Simulation summary

compound  symmetry  case  theory  remark  result  lab value
RbHgCO3F  P-6m2  -  GGA-PBEsol  -  energy of formation -1.5 eV per atom  -
Hf₃V₃GeSi₂  P6̄2m  -  r²SCAN  -  bulk modulus 147 GPa  -
KAcCl₄  Fd3̄m  -  revPBE0  -  calculated band gap 6.1 eV  -
CoPt  P3̄m1  under biaxial strain of +1% in the (0001) plane, other dimensions fixed  GGA-PBEsol  -  density of states within about 0.2 eV of the Fermi level 0.742 states/eV per atom; mean Fermi velocity 4.706 10⁵ m/s; spin polarisation near the Fermi level -46.05 %; largest spin moment on one atom 1.857 μB; orbital moment of the most magnetic element 0.084 μB; energy relative to the unstrained cell 5.003 meV/atom  unstrained CoPt (CuAuI type, P4/mmm): ordered moment 1.6 μB (for Co, atomically ordered)
RhPt3  Pm-3m  +2.4% biaxial strain in the (001) plane  PET-OMat-S (machine-learned potential)  -  energy relative to the unstrained cell 10.46 meV/atom; mean in-plane stress, positive in tension 4.351 GPa  -
ordered Ba₀.₂₅Sr₀.₅Ca₀.₂₅MgCoGe₂  I4/mmm  -  MACE-MPA-0 (machine-learned potential)  -  volume 21 Å³ per atom  -
NbCo₆Ti₅  Cmmm  2 GPa  GGA-PBEsol  -  volume 13 Å³ per atom  -
Co₄ZnGa₃  R3̄m  -  HSE03  -  density of states within about 0.2 eV of the Fermi level 0.204 states/eV per atom  -
C₆H₄Br₂O₂Se  Pc  0.5 GPa  r2SCAN+D3(BJ)-ATM  -  volume 13 Å³ per atom  C6H4Br2O2Se (Pc) at ambient pressure: volume 13.96 Å³/atom (120 K, diffraction)
ScTi₃N₄  P6₃/mmc  -  LDA  -  density of states within about 0.4 eV of the Fermi level 0.363 states/eV per atom  -
Pd₄In₃  R3̄  uniaxial strain ∥ [11̄00]: +2.25%  HSE12s  -  density of states within about 0.4 eV of the Fermi level 0.287 states/eV per atom  -
W5Ni  Cmmm  -  GGA-PBEsol  without LO-TO splitting  top optical phonon 218 cm⁻¹  -
GeSb₂S₂Te₂  Imm2  -  PET-OMAD-S (machine-learned potential)  without LO-TO splitting  top optical phonon 294 cm⁻¹  -
Rh₂CuAl  P2/m  constrained to the Ni₂CuAl lattice  LAK  doubtful  mean Fermi velocity 5.337 10⁵ m/s  -
ordered FeTe₀.₅Se₀.₅S  Pm  12 GPa  r²SCAN  -  longest distance from Se to its first shell of neighbours 2.510 Å; change in volume -7.958 %  -
Co₂Pd₂Cu₃  Imm2  -  HSEsol  -  density of states within about 0.2 eV of the Fermi level 0.293 states/eV per atom; spin polarisation near the Fermi level -31.19 %; largest spin moment on one atom 2.394 μB  -
BaSrAu₂Sn  C2  100% unlike-species pairs, Imm2 ordering  GGA-PBEsol  -  calculated band gap 0.0 eV  -
Cs₂CuAuI₆  I4/mmm  -  TASK  -  hole mass (harmonic mean over directions) 0.445 m_e  -
PtCuF₆  R3̄  4 GPa  vdW-DF-C09  doubtful: the cells may be in different spin or electronic states, so their differences needn't come from the stated change  density of states within about 0.2 eV of the Fermi level 0.649 states/eV per atom  -
BiSbOS₂  Cmc2₁  -  GGA-PBEsol  -  hole mass (harmonic mean over directions) 0.453 m_e  -
chalcopyrite AgAlS₂  -  3 GPa  LDA  -  volume 19 Å³ per atom  AgAlS2 (I-42d) at ambient pressure: volume 20.80 Å³/atom (diffraction)
orthorhombic MnCoSi  Pnma  uniaxial strain ∥ [010]: +2%  r²SCAN  -  volume 12 Å³ per atom  unstrained MnCoSi (Pnma): volume 12.27 Å³/atom (diffraction)
FePb2C6P6  P-3  -  HSE06  -  calculated band gap 1.5 eV  -
FrKGaAgCl₆  F4̄3m  constrained to the FrKScAgCl₆ lattice  TM  -  onset of strong absorption (10 per μm) 3.208 eV; reflectance at 589 nm 13.08 %; refractive index at 589 nm 2.129; extinction coefficient at 589 nm 0.080; refractive index at 193 nm 2.100; extinction coefficient at 193 nm 0.561  -
Zr₃Se  Cmcm  -  optB88-vdW  doubtful: it includes the strain energy of another functional's geometry  energy of formation -0.7 eV per atom  -
TiAg₈  I4/mmm  -  HSE12  -  density of states within about 0.2 eV of the Fermi level 0.396 states/eV per atom; spin polarisation near the Fermi level 24.81 %; largest spin moment on one atom 1.588 μB  -
MnAl  Pm3̄m  uniaxial strain ∥ [111]: +0.75%  TM  -  calculated band gap 0.0 eV  -
NdNi₄Cu  Cmmm  -1.5% equibiaxial strain in (001)  GGA-PBEsol  -  largest spin moment on one atom 2.874 μB; mean in-plane stress, positive in tension -4.582 GPa  -
Na₂ZnSiTe₄  I4̄  -  r²SCAN  -  mean electron mass 1.30 electron masses  -
PbHg6Te7  R3m  -  PET-OMat-S (machine-learned potential)  -  energy of formation -0.2 eV per atom  -
ScPo  P6₃/mmc  -  rev-vdW-DF2  without LO-TO splitting  top optical phonon 180 cm⁻¹  -
Sn₃S₂Se₂Te₂  P3m1  -  rev-vdW-DF2  -  energy of formation -0.3 eV per atom  -